We ran GFN1-xTB (tight binding) on HfTi4N5 (space group Immm) (at 12 GPa) and found that its volume is 8.9 Å³ per atom. When tetragonal B$_{2}$TaNbO$_{8}$ (space group I-4m2) is calculated with DFT-LDA, the volume is 8.7 Å³ per atom. When rhombohedral InTe (space group R3m) is calculated with PET-MAD-S 1.6+D3(BJ) (machine-learned potential), the volume is 35.2 Å³ per atom. Experiment gives InTe (Fm-3m) a volume of 29.22 Å³/atom (diffraction). We ran MACE-MPA-0 (machine-learned potential) on tetragonal In$_{4}$NSb$_{3}$ (space group P-4m2) and found that its volume is 29.8 Å³ per atom. When orthorhombic PdNi (space group Imma) is calculated with SevenNet-l3i5 (machine-learned potential), the volume is 13.4 Å³ per atom. We ran r2SCAN+rVV10 on hexagonal TiSeTe (space group P-6m2) and found that its volume is 25.1 Å³ per atom. When tetragonal InLiO (space group P4/mmm) (under 2.5 GPa) is calculated with GGA-PBEsol, the volume is 12.8 Å³ per atom. We ran CHGNet 0.3.0 (machine-learned potential) on rhombohedral RhCo (space group R-3m) (+1% strain applied along the [11-20] axis) and found that its volume is 12.7 Å³ per atom.